Computed values

Compound  Space group  System  Functional  Remark  Result  experiment
MgAl3O  P3m1  -  r2SCAN meta-GGA  -  calculated density 2.80 g/cm3; formation energy with respect to competing phases 118 meV/atom; atomisation energy per atom 4.14 eV atom⁻¹; density of states at the Fermi energy 0.23 per eV per atom  -
Zr(CN2)2  Pnnm  -  r²SCAN+rVV10  -  magnetic moment 0.0 μB/atom  -
ScBrCl  P63mc  (10-15) surface  r²SCAN+rVV10  may be polar  specific surface energy 0.5 J/m²  -
K2Ca(SO4)2·H2O  P21/m  -  r²SCAN+rVV10  -  volume 13 Å³ per atom  volume 13.24 Å³/atom (diffraction)